Calculated properties

compound	space group	system	lab value	functional	remark	result
Pb2HgSe2Te	Immm	-	-	DFT-PBE	-	calculated energy gap 0.00 eV
TiMo2Si6	C222	-	-	DFT-PBEsol	-	formation energy -0.61 eV/atom
Sn2GeSi3N8	Pm	-3% biaxial strain in the (001) plane	-	DFT-PBEsol	-	energy relative to the unstrained structure 23.10 meV per atom; mean in-plane normal stress in the tension-positive convention -9.964 GPa
MgZn3O4	I-42m	-	-	rigid-ion Morse (force field)	-	atomic volume 11.8 A^3/atom
Na2Ni2CS	P4mm	(001)-plane biaxial strain: +2%	-	DFT-PBEsol	-	DOS within ~0.2 eV of E_F 0.431 states/eV per atom; energy relative to the unstrained structure 4.692 meV per atom; mean in-plane normal stress in the tension-positive convention 2.261 GPa
ZB indium monophosphide	-	(001)-plane biaxial strain: -1.5%	unstrained InP (F-43m): volume 25.03 Å³/atom (diffraction)	GFN1-xTB (tight binding)	-	atomic volume 26.3 A^3/atom
cubic rubidium trifluorozincate	-	-	-	DFT-PBEsol	-	static dielectric constant 8.1
YSc2In2N5 (yttrium scandium indium nitride)	Cm	-	-	DFT-PBE	-	formation energy -0.95 eV/atom
Zr5AlSiC3	R3m	-	-	SevenNet-l3i5 (machine-learned potential)	without LO-TO splitting	top zone-centre optical mode 596 1/cm
BaCaZr2O6 (barium calcium zirconium oxide)	Cmmm	-	-	DFT-PBE	-	hole effective mass (harmonic mean over directions) 1.278 m_0
ZrSSe	-	sheet	-	MS2	-	CBM effective mass 0.47 m_0
NiAs-type manganese monoselenide	P6_3/mmc	-	MnSe (P63mc): volume 24.70 Å³/atom (diffraction)	DFT (LDA)	-	atomic volume 17.3 A^3/atom
intermetallic Ni3Ag3Sn2	Pmm2	-	-	DFT-PBEsol	-	atomic volume 15.3 A^3/atom
Pt5Te4	P21/c	on the lattice of Pt5Se4	-	DFT-PBEsol	-	DOS within ~0.4 eV of E_F 0.305 states/eV per atom
Y2ScTiO6	I4/m	-	-	DFT-PBE	-	atomic volume 12.0 A^3/atom
GaAl	C2/m	+3% biaxial strain in the (001) plane	-	DFT (r2SCAN)	-	largest Al–ligand distance in the first coordination shell 3.036 Å; (001) out-of-plane strain -2.556 %